1. ordered Hg0.25Mg0.75Se0.25Te0.75 (No. 156): r2SCAN meta-GGA (remark: without LO-TO splitting) highest zone-center phonon frequency 298 cm⁻¹
2. Ba2Zn4Bi3P (C222), -1.5% biaxial strain in the (001) plane: r2SCAN meta-GGA (remark: without LO-TO splitting) highest zone-center phonon frequency 211 cm⁻¹
3. ordered GaP0.2As0.8 (No. 119), -0.8% (001) biaxial strain: r2SCAN meta-GGA (remark: without LO-TO splitting) highest zone-center phonon frequency 362 cm⁻¹
4. TiNb3TaN5 (No. 156): DFT (PBEsol) (remark: without LO-TO splitting) highest zone-center phonon frequency 634 cm⁻¹
5. AlCuSTe (No. 9): DFT (PBEsol) (remark: without LO-TO splitting) highest zone-center phonon frequency 411 cm⁻¹
6. Ag2CaSiS3Se (No. 1): HSE06 hybrid DFT (remark: without LO-TO splitting) highest zone-center phonon frequency 520 cm⁻¹
7. ZnCd2MgSO3 (No. 6), uniaxial strain ε = -0.8% along [010]: HSE12s (remark: without LO-TO splitting) highest zone-center phonon frequency 545 cm⁻¹
8. ordered In0.25Al0.75As (No. 25): GFN1-xTB (tight binding) (remark: without LO-TO splitting) highest zone-center phonon frequency 376 cm⁻¹
9. AlBAs2 (P-4m2), +1.5% biaxial strain in the (001) plane, other dimensions held: DFT (PBEsol) (remark: without LO-TO splitting) highest zone-center phonon frequency 603 cm⁻¹
10. Cd3Mg3Se2Te4 (No. 156): r2SCAN meta-GGA (remark: without LO-TO splitting) highest zone-center phonon frequency 302 cm⁻¹
11. CuCs5Sb2 (No. 166): r2SCAN meta-GGA (remark: without LO-TO splitting) highest zone-center phonon frequency 234 cm⁻¹
12. rock-salt YN, +3.6% shear deformation between [001] and [110]: DFT (PBEsol) (remark: without LO-TO splitting) highest zone-center phonon frequency 201 cm⁻¹
13. RbAuSe (Cmcm): DFT (PBEsol) (remark: without LO-TO splitting) highest zone-center phonon frequency 236 cm⁻¹
14. Zr2HfGeC4 (No. 156): DFT (PBEsol) (remark: without LO-TO splitting) highest zone-center phonon frequency 678 cm⁻¹
15. TiZrGe (No. 189): DFT (PBEsol) (remark: without LO-TO splitting) highest zone-center phonon frequency 309 cm⁻¹
16. In2B3Sb5 (No. 160): DFT (PBEsol) (remark: without LO-TO splitting) highest zone-center phonon frequency 577 cm⁻¹
17. NaBC (No. 194): r2SCAN meta-GGA (remark: without LO-TO splitting) highest zone-center phonon frequency 1071 cm⁻¹
18. InAl2Y3N6 (No. 12): DFT (PBEsol) (remark: without LO-TO splitting) highest zone-center phonon frequency 673 cm⁻¹
19. Hg2Cd4S3TeSe2 (No. 8): r2SCAN meta-GGA (remark: without LO-TO splitting) highest zone-center phonon frequency 278 cm⁻¹
20. ordered Cd0.5Hg0.5Se0.75Te0.25 (No. 156): r2SCAN meta-GGA (remark: without LO-TO splitting) highest zone-center phonon frequency 187 cm⁻¹
21. ZnSe (No. 225): HSE03 (remark: without LO-TO splitting) highest zone-center phonon frequency 37 cm⁻¹ [expt.: ZnSe (zinc blende, F-43m): highest zone-centre phonon 205 cm⁻¹ (powder, 300 K, Raman scattering)]
22. GeClI (No. 62): r2SCAN+rVV10 (remark: without LO-TO splitting) highest zone-center phonon frequency 298 cm⁻¹
23. Na2KSbO4 (No. 121): DFT (PBEsol) (remark: doubtful: two programs disagree under PBEsol; without LO-TO splitting) highest zone-center phonon frequency 707 cm⁻¹
24. RhIr3Ti2Ta2 (No. 69), at the lattice parameters of Ta2Mn2Ir3Rh: r2SCAN meta-GGA (remark: without LO-TO splitting) highest zone-center phonon frequency 283 cm⁻¹
25. Ta2WSiC4 (P3m1): DFT (PBEsol) (remark: without LO-TO splitting) highest zone-center phonon frequency 727 cm⁻¹
26. KBeSb (P-6m2): PET-OMAD-S (machine-learned potential) (remark: without LO-TO splitting) highest zone-center phonon frequency 497 cm⁻¹
27. ordered Mg0.75Zn0.25Se (No. 121): DFT (PBEsol) (remark: without LO-TO splitting) highest zone-center phonon frequency 303 cm⁻¹
28. InAu2Mg3 (No. 123): DFT-LDA (remark: without LO-TO splitting) highest zone-center phonon frequency 279 cm⁻¹
29. GaYOSe2 (No. 129): MACE-MPA-0 (machine-learned potential) (remark: without LO-TO splitting) highest zone-center phonon frequency 477 cm⁻¹
30. Heusler Co2MnSi, +1% (001) biaxial strain: r2SCAN meta-GGA (remark: without LO-TO splitting) highest zone-center phonon frequency 323 cm⁻¹
31. W2IrPt (P4/mmm): DFT (PBEsol) (remark: without LO-TO splitting) highest zone-center phonon frequency 185 cm⁻¹
32. WLaN3 (No. 11): DFT (PBEsol) (remark: without LO-TO splitting) highest zone-center phonon frequency 939 cm⁻¹